Calculated properties

formula	symmetry	case	theory	remark	result	lab value
HfFe$_{4}$Al$_{8}$	I4/mmm	Mn on the Fe site (MnFe), x_Mn = 6.25%	DFT (PBEsol)	-	density of states within about 0.4 eV of the Fermi level 0.555 states/eV per atom; spin polarisation near the Fermi level -15.18 %; net spin moment of the cell 18.55 μB; largest spin moment on one atom 1.569 μB	-
Ni$_{2}$SiO$_{4}$	Fd-3m	Ca on the Ni site (CaNi), 1/16 substitution	BEEF-vdW	-	net spin moment of the cell 30 μB; largest spin moment on one atom 1.580 μB	-
MnRhP	P31m	Ru substituting for Rh, 1 in 9	DFT-LDA	doubtful: it includes the strain energy of another functional's geometry	substitution energy 0.53 eV	-
SrS$_{3}$	Aea2	(010) surface, slab thickness = 8.1 Å	HSE06 hybrid DFT	-	theoretical band gap 2.56 eV	-
CaMg$_{8}$Rh$_{4}$	C2/m	-	HSE06 hybrid DFT	-	density of states within about 0.4 eV of the Fermi level 0.331 states/eV per atom	-
Au$_{2}$Al	Fm-3m	(110) surface, slab thickness = 12.7 Å	HSE06 hybrid DFT	doubtful	density of states within about 0.2 eV of the Fermi level 0.380 states/eV per atom	-
Hf$_{2}$AsP	R-3m	-	HSE06 hybrid DFT	-	theoretical band gap 0.00 eV	-
Cs$_{3}$H$_{2}$F	Immm	(001) surface, slab thickness = 13.0 Å	r2SCAN+D3(BJ)-ATM	-	surface energy 0.27 J/m2	-
Ag$_{3}$CuAl$_{3}$	I4mm	(110) surface, slab thickness = 10.5 Å	DFT (PBEsol)	-	surface energy 1.04 J/m2	-
Cu$_{2}$ZnSiS$_{3}$Te	Cm	(010) surface, slab thickness = 3.8 Å	DFT-LDA	-	ionization potential 5.41 eV	-
Hf6CuZn5	C2/m	Ga substituting for Zn (site 1 of 3), 1 in 10	r2SCAN+SOC	doubtful: it includes the strain energy of another functional's geometry	substitution energy -0.63 eV	-
TeO$_{2}$	Fdd2	(100) surface, slab thickness = 9.7 Å	HSE06 hybrid DFT	-	theoretical smallest direct gap 4.191 eV	bulk TeO2 (alpha-TeO2 (paratellurite), P41212): smallest direct gap = 3.79 eV (powder, diffuse reflectance spectroscopy)